| compound | space group | case | theory | remark | result | measured |
|---|---|---|---|---|---|---|
| Fe₄GeSi₃ | R3 | +3% biaxial strain in the (0001) plane | r2SCAN | doubtful: it includes the strain energy of another functional's geometry | elastic strain energy 32.92 meV per atom | - |
| BaCaSi4 | P2/m | +2% uniaxial strain along [010], other dimensions held | PBE | - | density of states N(E) averaged over approximately E_F ± 0.2 eV 0.206 states/eV per atom; elastic strain energy 3.532 meV per atom; tension-positive uniaxial stress 2.313 GPa | - |
| lithium metaarsenite | R3̄m | - | PBE | - | effective mass of electrons 0.41 m₀ | - |
| LaPb₂TaO₆ | Fm3̄m | - | SevenNet-0 (machine-learned potential) | without LO-TO splitting | highest optical phonon frequency at Γ 777 1/cm | - |
| LaSm₃Fe₄O₁₂ | Pm | - | PBE+U | - | cell volume per atom 12.1 A^3/atom | - |
| ZrTiSi₂ | Pmmm | - | PBEsol | doubtful: the k-mesh, or the interpolation on it, may be too coarse | density of states N(E) averaged over approximately E_F ± 0.2 eV 0.509 states/eV per atom; Fermi velocity averaged over the Fermi surface 4.670 10⁵ m/s | - |
| ScSbSeTe2 | - | sheet, +1% biaxial strain in its plane | r2SCAN | without LO-TO splitting | highest optical phonon frequency at Γ 245 1/cm | - |
| HfZr2Nb2O10 | R-3m | - | PBEsol | doubtful | density of states N(E) averaged over approximately E_F ± 0.4 eV 0.518 states/eV per atom | - |
| Nb₃CN₂ | C2/m | -0.75% biaxial strain in the (001) plane | PBEsol | - | computed band gap E_g 0.00 eV | - |
| SrZrC2I2 | Cm | +2.4% biaxial strain in the (001) plane | r2SCAN+rVV10 | - | density of states N(E) averaged over approximately E_F ± 0.2 eV 0.329 states/eV per atom | - |
| Na3As-type lithium phosphide | - | - | CHGNet 0.3.0 (machine-learned potential) | - | lowest zone-centre optic mode frequency (negative when imaginary) 103.4 1/cm | - |
| SiPbN₂F₂ | Cmmm | - | r2SCAN+D3(BJ) | - | density of states N(E) averaged over approximately E_F ± 0.2 eV 0.296 states/eV per atom | - |
| MoNiSi₄ | R3̄m | at 2.5 GPa | PBEsol | - | lattice parameter a 3.673 angstrom; unit-cell parameter c 21.60 angstrom; mass per unit volume 5.270 g/cc; mean nearest-neighbour distance 2.324 angstrom | - |
| Th₂AlH₄ | I4/mcm | - | r2SCAN | - | E_form -0.51 eV/atom | - |
| InGaSe2 | - | sheet, -1.6% uniaxial strain in its plane, at right angles to a shortest lattice vector | PBE | - | elastic strain energy 1.649 meV per atom; uniaxial stress (tension positive) -0.891 N/m | - |
| indium(III) iodide | - | 2D slab | PET-OMat-S (machine-learned potential) | - | E_form -0.65 eV/atom | - |
| cubic perovskite barium ruthenate | Pm3̄m | +2.25% shear strain between [110] and [001] | revTPSS | - | net magnetization 0.43 μ_B/atom | unstrained BaRuO3 (3C cubic perovskite, Pm-3m): saturation moment per atom = 0.16 μB |
| GaAl3As4 | R3m | - | LDA | - | computed band gap E_g 1.19 eV | Ga0.25Al0.75As (alloy, F-43m): band gap = 2.0 eV (300 K, indirect, Schottky barrier photoresponse) |
| Pt₃IrSi₄ | Pm | - | LDA | - | density of states N(E) averaged over approximately E_F ± 0.2 eV 0.228 states/eV per atom | - |
| Ni₂OF₂ | P4₂/nmc | - | PBE+U | - | E_form -1.64 eV/atom | - |
| Zn₂SbAsO₇ | C2/m | - | SevenNet-l3i5 (machine-learned potential) | - | cell volume per atom 13.3 A^3/atom | - |
| Cu2Ag4GaSi | R-3m | - | SevenNet-l3i5 (machine-learned potential) | - | elastic stiffness coefficient c11 134.4 GPa; elastic stiffness coefficient c12 104.0 GPa; elastic stiffness coefficient c13 87.25 GPa; elastic stiffness coefficient c33 148.6 GPa; elastic stiffness coefficient c44 5.81 GPa | - |
| CdI2-type hafnium diselenide | - | -0.5% biaxial strain in the (0001) plane | HSE06@PBE | - | computed direct band gap 2.183 eV | unstrained HfSe2 (1T, P-3m1): smallest direct gap = 2.02 eV (reflectivity) |
| YFe₃ | R3̄m | -2% biaxial strain in the (0001) plane | PET-OMat-S (machine-learned potential) | - | elastic strain energy 5.995 meV per atom; average of the two in-plane principal stresses (tension taken as positive) -3.209 GPa | - |
| CdHgSTe | Pmm2 | +0.5% biaxial strain in the (001) plane | PET-MAD-S 1.6 (machine-learned potential) | - | cell volume per atom 30.3 A^3/atom | - |
| SiSn | R3m | - | MACE-MPA-0 (machine-learned potential) | - | cell volume per atom 27.4 A^3/atom | - |
| ReMnPt₄Ga₂ | R3̄m | at 1.5 GPa | PBEsol | doubtful | density of states N(E) averaged over approximately E_F ± 0.2 eV 0.838 states/eV per atom | - |
| Hf₂CoNi₃Si₄ | C222 | +1.5% biaxial strain in the (001) plane, other dimensions held | PBE | - | net magnetization 0.10 μ_B/atom | - |
| Mo4SSe7 | Pm | - | PBE+D3(BJ) | - | E_form -0.72 eV/atom | - |
| TaTi₃Si₂Ge₂ | Pmmm | +1.5% uniaxial strain along [010] | MACE-MPA-0 (machine-learned potential) | - | cell volume per atom 15.9 A^3/atom | - |
| Ba₃ZrTi₂O₉ | P4/mmm | -2.4% biaxial strain in the (001) plane | PBEsol | - | cell volume per atom 12.8 A^3/atom | - |
| AlB2N3 | Fmm2 | at 0.5 GPa | rev-vdW-DF2 | - | computed band gap E_g 2.14 eV | - |